Within DFT (r2SCAN), the (112) surface plane of TiNbAl6 [#123] (remark: on (112), next to Ti) is found to have a dissociation barrier of adsorbed NH3 (r2SCAN) of 1.05 eV and an ETS(NH3 dissociation, r²SCAN) of -0.056 eV. Gd2ZnBi4 [P-4m2] was studied in r2SCAN+rVV10, where its heat of formation equals -0.60 eV/atom. A-site-ordered perovskite SrCu3Fe4O12 was studied in DFT (r2SCAN), where its net spin moment equals 0.65 μB/atom. melilite-type Ba2MgGe2O7 was studied in r2SCAN+rVV10, where its average electron effective mass equals 0.42 m0. SrMg6Si2 [#12] was studied in DFT (r2SCAN), where its modulus of elasticity in shear equals 31 GPa and its Young's modulus (Y) equals 75 GPa. Sr2YTaO6 [I4/m] was studied in an optimally tuned hybrid with spin-orbit coupling, where its calculated band gap equals 6.19 eV. Experimentally, Sr2YTaO6 (P21/c) has an optical gap of 4.7 eV (at room temperature, from the onset of optical absorption). Within DFT (r2SCAN), the (221) surface plane of Fe5Ni3 [#65] (remark: on (221), O next to Fe, H to Fe and Ni) is found to have a dissociation barrier of adsorbed H2O (r2SCAN) of 0.58 eV, a r2SCAN dissociative adsorption energy of H2O (adjacent fragments) of -1.46 eV and an ETS(H2O dissociation, r²SCAN) of -0.011 eV. V(O)⁰ in ordered Cd0.2Zn0.8O [#119] (O-rich) was studied in DFT (r2SCAN), where its ΔEf equals 3.02 eV. The (101) surface plane of SrBe8Cd7Si16As32 [#82] was studied in DFT (r2SCAN) (remark: may be polar), where its surface formation energy equals 0.76 J m-2. Within DFT (r2SCAN), the (010) surface plane of Zn12Ge5O20(CO4) [#1] is found to have a surface formation energy of 0.99 J m-2. CaGaAlSe4 [P4/nbm] was studied in DD-r2SCANH with spin-orbit coupling, where its bandgap difference (lowest direct − fundamental, DD-r2SCANH) equals 0.08 eV. Within DFT (r2SCAN), CsCl-type RuSi [Pm-3m] is found to have a density of 8.67 g/cc, a formation energy with respect to competing phases of 10 meV per atom, an atomization energy per atom of 6.13 eV/atom and a Fermi-level density of states of 0.12 per eV per atom. Experiment gives it a density of 8.5 g/cm³ (β, B2). Within DFT (r2SCAN), AlZr4N3 [#194] is found to have a surface energy γ of the lowest-energy face in its most stable termination at the nitrogen-rich limit of 1.78 J m-2 and an electron work function for the energetically most favorable surface orientation and termination in the nitrogen-rich limit of 3.08 eV. The (10-10) surface plane of Zr5Sn3B [#193] was studied in BEEF-vdW, on RPBE's structures, where its adsorption energy ΔE_H calculated with the BEEF-vdW functional equals -0.68 eV, its BEEF-vdW adsorption energy of OH equals -2.00 eV and its ΔE_H* − ΔE_OH* (BEEF-vdW) equals 1.32 eV. Within r2SCAN+rVV10, CuI3 [#13] is found to have a modulus of elasticity in shear of 11 GPa and a Young's modulus (Y) of 27 GPa. Within r2SCAN+rVV10, Bi4InSe7 [#164] is found to have a modulus of elasticity in shear of 14 GPa and a Young's modulus (Y) of 37 GPa. SrMg8Ga4 [#139] was studied in BEEF-vdW, where its density equals 3.21 g/cc, its formation energy with respect to competing phases equals 29 meV per atom and its Fermi-level density of states equals 0.39 per eV per atom. Within G₀W₀@r2SCAN, Ca2HfO4 [Pbam] (start: r²SCAN) is found to have a min. Eg^dir (G0W0, r2SCAN start) of 6.27 eV and an Eg,dir − Eg (G0W0 on r2SCAN) of 0.00 eV. Within r2SCAN+rVV10, the (100) surface plane of Bi4As3S [#6] is found to have a surface formation energy of 0.41 J m-2. Sc4TiN4 [I4/m] was studied in DFT (r2SCAN), where its calculated band gap equals 0.00 eV. Y2Ni12P7 [P-6] was studied in RPBE (remark: −1.65 eV on another face), where its RPBE ΔE_ads(*S) equals -1.90 eV. Within hybrid DFT (HSE06), a neutral O vacancy in SmAlGe2O7 [P21/c] (remark: 4f moments left out) is found to have a ΔM_tot per vacancy of 0.00 Bohr magnetons. Within DFT (r2SCAN), the (001) surface plane of Nb2S [#12] is found to have a r2SCAN-calculated hydrogen adsorption energy ΔE_H of -0.31 eV. The (103) surface plane of Sc2Ge [#62] was studied in DFT (r2SCAN), where its E_vac − EF equals 3.37 eV.